Calculated properties

## anticotunnite Li2O
r²SCAN results
atomic volume: 7.6 Å^3/atom
measured: Li2O (Fm-3m): volume 8.18 Å³/atom (diffraction)

## Ba4IrO6 (R-3c), (02-21) surface
r2SCAN+rVV10 results
surface energy γ: 0.95 J/m^2

## wurtsalt ZnZrN2 (P3m1)
QSGW results
calculated bandgap: 3.68 eV

## ordered Mg0.25Zn0.75O (Cm), (010) surface
the study of adsorption in HSE06 (starting from r2SCAN's structures) results
remark: at this coverage
hybrid-DFT (HSE06) adsorption energy for *H: 0.58 eV

## C15 HfFe2
r²SCAN results
average vacancy-set energy: 3.18 eV

## Ti2GeC MAX phase (P6_3/mmc)
r²SCAN results
shear elastic modulus: 114 GPa
modulus of elasticity in tension: 279 GPa

## Ag2ZnGeTe4 (I-4), neutral missing Te atom
r²SCAN results
vacancy-induced change in total magnetic moment: 0.00 Bohr magnetons

## La4TaN5 (I4)
r²SCAN results
atomic volume: 16.8 Å^3/atom

## ε-Bi2O3, interstitial Mg
r2SCAN, against HSE06's band edges results
donor energy level below the bottom of the conduction band: 0.67 eV
energy separation between the deepest defect level and the nearest band edge: 0.67 eV

## Ba3SrNb2O9 (P6_3/m)
HSE06 results
formation energy per atom: -3.01 eV atom⁻¹

## CdGe3Te4 (Pm)
HSE06 results
calculated bandgap: 0.00 eV

## La3Pd3Al (Cmcm), (113) surface
r²SCAN results
work function Φ: 3.34 eV

## TbPt2Cu3 (P6/mmm), (30-31) surface
r²SCAN results
work function Φ: 4.05 eV

## Zn2Ta2VO8 (C2/c), (100) surface
r2SCAN+rVV10 results
χ (semilocal DFT): 1.96 eV
semilocal ionization energy: 2.95 eV

## TiTeSe (P2_1/m)
r2SCAN+rVV10 results
calculated bandgap: 0.00 eV

## InHf6N3 (P2_1/m), (100) surface
r²SCAN results
surface energy γ: 1.54 J/m^2

## BaAg2MnV2O8 (P-3)
HSE06+D3 results
calculated bandgap: 3.46 eV

## ZrPtZn (Cmcm), (130) surface
r²SCAN results
remark: on (130), O next to Zr, H to Pt and Zr
H2O dissociation barrier relative to the adsorbed molecule at the r2SCAN level: 0.22 eV
E_ads(dissociated H2O, adjacent fragments, r2SCAN): -2.22 eV
transition-state (TS) energy for H2O splitting at the r2SCAN level: -0.855 eV

## ErNiGa2 (Cmcm)
r²SCAN results
shear elastic modulus: 60 GPa
modulus of elasticity in tension: 151 GPa

## Sn3SiO5 (Cc), (112) surface
r²SCAN results
surface energy γ: 0.39 J/m^2

## SrNiGe3 (I4mm)
r²SCAN results
magnetic moment per atom: 0.00 μB/atom

## Nb5B6 (Cmmm), isolated Ir solute atom
r²SCAN results
E_sol(Ir_Nb): 1.02 eV
enthalpy of solution of Ir substituting for Nb at the solubility limit: 1.61 eV
change in supercell volume on replacing one niobium atom with iridium: -3.0 Å^3

## Y3Ni2Ga9 (Immm)
r²SCAN results
shear elastic modulus: 63 GPa
modulus of elasticity in tension: 155 GPa

## As4Se3 (Pnma)
HSE06+D3 results
calculated smallest direct gap: 1.76 eV
calculated electronic band gap E_g with SOC included: 1.73 eV
density: 4.96 g/cm^3
formation energy with respect to competing phases: 55 meV per atom